Simulation summary

When chromatite (calcium chromate) is calculated with r2SCAN+U, the static dielectric constant is 8. We ran r2SCAN+rVV10 on CdZnSn₂As₄ (I4̄, no. 82) and found that its lattice thermal conductivity in its best direction at 300 K by the Boltzmann equation in r2SCAN is 10.30 W/(m K). We ran r²SCAN on the CaCuIn₂ (130) surface (Cmcm, no. 63) and found that its work function is 3.6 eV. We ran r²SCAN on DyGa₃ (R3̄m, no. 166) and found that its bulk modulus is 78 GPa. We ran r²SCAN on In₂GeTe (I4̄2d, no. 122) and found that its highest vibration at Γ, without the longitudinal shift is 243 cm⁻¹. When K2NaAs (P63/mmc) (gap: G0W0, wavelength: 589, thickness: 500) is calculated with r2SCAN with spin-orbit coupling, by independent particles and with the shift to G0W0's gap, at long wavelengths, the long-wave refractive index by independent particles with spin-orbit coupling is 2.43 and the long-wave birefringence by independent particles with spin-orbit coupling is 0.034. When MgSc₂S₃ (P3̄m1, no. 164) is calculated with r²SCAN, the density is 3.28 g/cm³, the energy above competing phases is 23 meV/atom and the states at Fermi level is 0.35 per eV per atom. When La3Ga3Al (Imm2) is calculated with r2SCAN+rVV10, the density is 5.89 g/cm³, the energy above competing phases is 7 meV/atom, the cohesive energy is 4.33 eV/atom and the states at Fermi level is 0.52 per eV per atom. We ran r2SCAN+rVV10 on beryllium telluride (F4̄3m, no. 216) and found that its mean linear thermal expansion at 300 K in the full quasi-harmonic approximation by r2SCAN is 8.2 10⁻⁶/K, its share of the positive part of the expansion at 300 K that modes with a negative Grüneisen parameter cancel, by r2SCAN is 0.00 % and its adiabatic warming under pressure at 300 K by r2SCAN with dispersion forces is 4.72 K/GPa. In experiments on it, the linear thermal expansion coefficient is 7.66 10⁻⁶/K (zinc blende, 300 K). When SrZnAs₂O₇ (P2₁/c, no. 14) is calculated with r²SCAN, the lattice thermal conductivity along a at 300 K by the Boltzmann equation in r2SCAN is 2.47 W/(m K), the lattice thermal conductivity along b at 300 K by the Boltzmann equation in r2SCAN is 2.18 W/(m K), the lattice thermal conductivity along c at 300 K by the Boltzmann equation in r2SCAN is 2.08 W/(m K), the free path beyond which half of the heat is carried at 300 K by the Boltzmann equation in r2SCAN is 24.9 nm, the mean lattice thermal conductivity with one isotope of each element at 300 K by the Boltzmann equation in r2SCAN is 2.15 W/(m K) and the share of the heat-carrying phonons' scattering that is by four-phonon collisions at 300 K by the Boltzmann equation in r2SCAN is 7.2 %. When Sc₃SeS₂ (P6₃/mmc, no. 194) is calculated with r²SCAN, the volume is 19 Å³/atom. We ran r²SCAN on Cu₂ZrSeS₂ (C2/m, no. 12) and found that its calculated band gap is 0.7 eV. We ran r²SCAN on Cd2Sn3O8 (P4332) and found that its volume is 14 Å³/atom. We ran r²SCAN on the A15 Nb₃Ga (211) surface (Pm3̄n, no. 223) and found that its surface energy is 2.0 J/m2. When BaLu₂O₄ (Pnma, no. 62) is calculated with r²SCAN, the density is 8.82 g/cm³, the energy above competing phases is -1 meV/atom and the cohesive energy is 6.73 eV/atom. When Mg2VO3 (P-3m1) (temperature: 300, mass of: V, mass: 24.3) is calculated with Boltzmann equation in the hybrid HSE06, with V's mass set to 24.3, the mean width of the phonons, as a share of their frequency, at 300 K by the Boltzmann equation in HSE06, with one element's mass changed is 0.55 %, the share of the lattice thermal conductivity that is tunnelling between modes at 300 K by the Boltzmann equation in HSE06, with one element's mass changed is 0.88 %, the share of the heat-carrying phonons' scattering that is by four-phonon collisions at 300 K by the Boltzmann equation in HSE06, with one element's mass changed is 9.5 % and the free path beyond which half of the heat is carried at 300 K by the Boltzmann equation in HSE06, with one element's mass changed is 29.9 nm. When DyAl2Ge2 (P-3m1) is calculated with r²SCAN, the volume is 21 Å³/atom. We ran r2SCAN+U on CoFe₃(PO₄)₄ (Pm, no. 6) and found that its formation energy is -2.1 eV/atom. We ran HSE on SrTb₂O₄ (Pnma, no. 62) and found that its lattice thermal conductivity in its best direction at 300 K by the Boltzmann equation in HSE06 is 5.85 W/(m K). We ran r²SCAN on Ta₅W₂ (I4/mmm, no. 139) and found that its formation energy is -0.1 eV/atom. We ran r²SCAN on Sr₂InOsO₆ (P2₁/c, no. 14) and found that its formation energy is -2.2 eV/atom. When Y₃AlN (Pm3̄m, no. 221) is calculated with r²SCAN, the spin polarisation of the current, negative for the minority spin is 0.00 %, the lowest plasma frequency of any direction is 3.21 eV, the highest plasma frequency of any direction is 3.21 eV, the resistivity times mean free path is 22.4 10⁻¹⁶ Ω m², the resistivity times mean free path, along the best axis is 22.4 10⁻¹⁶ Ω m² and the resistivity times mean free path, along the worst axis is 22.4 10⁻¹⁶ Ω m². We ran r2SCAN+rVV10 on LiZr3Te6 (P-31m) and found that its volume is 29 Å³/atom. When Fe₆IrSi (P4/mmm, no. 123) is calculated with r2SCAN, from the optical spectrum, the plasma energy of the free electrons is 4.94 eV. When Ti₄AlN₂ (Cmcm, no. 63) is calculated with r2SCAN with the coupling to phonons, the Sommerfeld coefficient γ in r2SCAN, with any correction for spin-orbit coupling is 10.61 mJ/(mol K²). We ran r²SCAN on Ti5Mo3 (C2/m) (remark: the magnetic order is undecided) and found that its largest atomic moment is 0.20 μB, its magnetisation is 0.00 T, its size of the spin polarisation at Fermi level is 0.00 % and its lead of parallel spins over the best other order is 0.0 meV per magnetic atom. We ran r2SCAN with the gap of HSE06, with independent particles on chalcopyrite BeSiAs₂ (I4̄2d, no. 122) and found that its film's extinction coefficient k at 193 nm is 2.97 and its film's refractive index n at 193 nm is 1.92. We ran r²SCAN on Al₂SiS (I4̄2d, no. 122) and found that its volume is 22 Å³/atom. When Hg₄BeIn₂Te₈ (I4̄m2, no. 119) is calculated with HSE, the calculated band gap is 1.1 eV. We ran GGA-PBEsol on C49 hafnium disilicide and found that its phonon-limited resistivity at 300 K along the best direction is 11.56 μΩ cm, its ratio of the highest to the lowest resistivity by direction is 2.99, its phonon-limited resistivity at 77 K by Ziman's formula is 1.69 μΩ cm, its rise of the phonon-limited resistivity with temperature at 300 K is 0.402 % per K, its Drude lifetime of the electrons at 300 K is 21.1 fs and its plasma energy in PBEsol is 3.81 eV. In experiments on it, the plasma energy is 1.5 eV (Drude parameters from optical data collated by Nava et al.). We ran phonons alone in r2SCAN, at 300 K on Zr₆ON₂ (Pnnm, no. 58) and found that its mean free path of electrons at 300 K in r2SCAN is 1.8 nm. We ran r²SCAN on SrRh₄Si₃ (P2₁/m, no. 11) and found that its density is 7.56 g/cm³, its energy above competing phases is 99 meV/atom, its cohesive energy is 5.53 eV/atom and its states at Fermi level is 0.33 per eV per atom.